Calculated properties

Compound; Symmetry; Theory; Lattice parameter along the a axis [Å]; Unit-cell parameter b [Å]; Length of lattice vector c [Å]; Density [g/cc]; ⟨dNN⟩ [Å]; Conventional-cell β [°]; observed
monoclinic Sr2GaGeN; P21/m; DFT (r2SCAN); 6.922; 4.067; 8.780; 4.701; 2.293; 108.6; a = 6.885, b = 4.043, c = 8.68 Å (single crystal, 173 K, single-crystal X-ray diffraction, on the paper's own axes)